{"formula": "Cu₄Si", "sg": "I4/m, #87", "case": "uniaxial [110] strain of -1%", "xc": "HSE06", "calculated band gap [eV]": 0.00}
{"formula": "Ga₂CuAgO₄", "sg": "P6̄m2, #187", "xc": "r2SCAN", "shear modulus (Hill average) [GPa]": 57.51, "Young's modulus (Hill average) [GPa]": 155.0, "elastic constant C11 [GPa]": 264.8, "elastic constant C12 [GPa]": 93.91, "elastic constant C13 [GPa]": 92.72}
{"formula": "half-Heusler MgCuSb", "xc": "PBEsol", "volume [Å³ per atom]": 19.5, "measured": "volume = 19.55 Å³/atom (diffraction)"}
{"formula": "MgCu4Sn-type MgYNi₄", "case": "uniaxial [110] strain of -2%", "xc": "r2SCAN", "density [g/cm³]": 6.970, "mean distance to the nearest neighbour [Å]": 2.548, "shortest distance from Mg to its first shell of neighbours [Å]": 2.827, "longest distance from Mg to its first shell of neighbours [Å]": 3.008, "mean transverse strain [%]": 0.597}
{"formula": "Ag₂ZnSiSe₂Te₂", "sg": "C2, #5", "xc": "PET-OMat-S (machine-learned potential)", "volume [Å³ per atom]": 27.8}
{"formula": "MnRu₄CuGa₂", "sg": "P4/mmm, #123", "xc": "PBEsol", "formation energy [eV per atom]": -0.08}
{"formula": "SrCaMg2Zn2Ge4", "sg": "C222", "xc": "PBEsol", "volume [Å³ per atom]": 20.8}
{"formula": "Cd₇S₃SeTe₃", "sg": "R3m, #160", "xc": "SevenNet-0 (machine-learned potential)", "volume [Å³ per atom]": 24.6}
{"formula": "CaBiSbB₂O₇", "sg": "R3, #146", "xc": "PBEsol", "formation energy [eV per atom]": -2.14}
{"formula": "Rb₂SCl₄", "sg": "I4/mmm, #139", "xc": "PBEsol", "electron effective mass [electron masses]": 0.87}
{"formula": "PbFCl-type lanthanum sulfofluoride", "xc": "mBJ", "hole mass (harmonic mean over directions) [m_e]": 1.359}
{"formula": "ordered BeS₀.₅Te₀.₅", "sg": "I4̄2d, #122", "xc": "r2SCAN", "lattice constant a [Å]": 5.266, "lattice constant c [Å]": 10.49, "density [g/cm³]": 4.056, "mean distance to the nearest neighbour [Å]": 2.216}
{"formula": "cubic perovskite caesium lead bromide", "case": "uniaxial [001] strain of -1.5%", "xc": "PBEsol", "hole mass (harmonic mean over directions) [m_e]": 0.127, "energy relative to the unstrained cell [meV/atom]": 1.578, "uniaxial stress, positive in tension [GPa]": -0.820, "measured": "unstrained CsPbBr3 (Pnma): hole mass = 0.26 m_e (angle-resolved photoelectron spectroscopy)"}
{"formula": "SrBiPO6", "sg": "P312", "xc": "LMBJ", "electron effective mass [electron masses]": 0.76}
{"formula": "SrAuAs", "sg": "P6̄m2, #187", "xc": "LDA", "volume [Å³ per atom]": 23.7}
{"formula": "UBiTe", "sg": "P4/nmm", "xc": "PBEsol", "density of states within about 0.2 eV of the Fermi level [states/eV per atom]": 2.486, "spin polarisation near the Fermi level [%]": 89.24, "largest spin moment on one atom [μB]": 2.508}
{"formula": "copper", "sg": "I4/mmm, #139", "xc": "MS2", "density of states within about 0.2 eV of the Fermi level [states/eV per atom]": 0.303, "mean Fermi velocity [10⁵ m/s]": 10.96}
{"formula": "Ni₃Cd", "sg": "Pmm2, #25", "xc": "LDA", "density of states within about 0.2 eV of the Fermi level [states/eV per atom]": 1.376, "mean Fermi velocity [10⁵ m/s]": 1.847, "spin polarisation near the Fermi level [%]": -36.55, "largest spin moment on one atom [μB]": 0.269}
{"formula": "C10H12O8", "sg": "P-1", "xc": "r2SCAN+D3(BJ)", "remark": "doubtful", "hole mass (harmonic mean over directions) [m_e]": 5.504}
{"formula": "CoPt3", "sg": "P4/nmm", "case": "on the lattice of CoMn3", "xc": "PBEsol", "remark": "doubtful", "largest spin moment on one atom [μB]": 0.855, "measured": "unstrained CoPt3 (Cu3Au type, Pm-3m): ordered moment = 1.64 μB (for Co, atomically ordered)"}
{"formula": "PdFe₂Te₄", "sg": "C2/m, #12", "xc": "HSE06", "magnetic moment [μB per atom]": 0.77}
{"formula": "Mn3CoGa4", "sg": "P4/mmm", "xc": "r2SCAN", "remark": "doubtful", "magnetic moment [μB per atom]": 1.15}
{"formula": "Pd₅Ag₂Sb", "sg": "I4/mmm, #139", "xc": "LDA", "density of states within about 0.2 eV of the Fermi level [states/eV per atom]": 0.442}
{"formula": "HfWO4", "sg": "I41md", "xc": "SevenNet-0 (machine-learned potential)", "lowest optical phonon at the zone centre (negative if imaginary) [cm⁻¹]": -100.2}
{"formula": "rutile molybdenum(IV) oxide", "sg": "P4₂/mnm, #136", "xc": "TM", "magnetic moment [μB per atom]": 0.67}
{"formula": "FeNbF₆", "sg": "Fm3̄m, #225", "case": "alternating spin-up and spin-down (111) planes", "xc": "PBEsol", "lattice constant a [Å]": 7.994, "density [g/cm³]": 3.416, "mean distance to the nearest neighbour [Å]": 1.964}
{"formula": "Rb₂CrCl₂Br₂", "sg": "I4/mmm, #139", "xc": "SevenNet-l3i5 (machine-learned potential)", "formation energy [eV per atom]": -1.52}
{"formula": "HfTi2N3", "sg": "C2/m", "xc": "PET-OMat-S (machine-learned potential)", "shear modulus (Hill average) [GPa]": 147.1, "Young's modulus (Hill average) [GPa]": 370.2, "Poisson's ratio (Hill average)": 0.258, "longitudinal speed of sound in a polycrystal [km/s]": 7.332, "transverse speed of sound in a polycrystal [km/s]": 4.185, "elastic Debye temperature [K]": 633.9}
{"formula": "K₄PdP₂", "sg": "R3̄m, #166", "xc": "rSCAN", "density of states within about 0.2 eV of the Fermi level [states/eV per atom]": 0.920}
{"formula": "Sc₆Ru₃Ir₂", "sg": "Immm, #71", "xc": "SOGGA", "calculated band gap [eV]": 0.00}
{"formula": "Cu3AgTiTe4", "sg": "I222", "case": "-2.4% biaxial strain in the (001) plane", "xc": "PBEsol", "volume [Å³ per atom]": 23.5}
{"formula": "NaCd₂InS₄", "sg": "Cm, #8", "xc": "r2SCAN", "density [g/cm³]": 3.918, "mean distance to the nearest neighbour [Å]": 2.500, "lattice constant a [Å]": 15.29, "lattice constant b [Å]": 4.144, "lattice constant c [Å]": 7.411, "β of the conventional cell [°]": 117.6}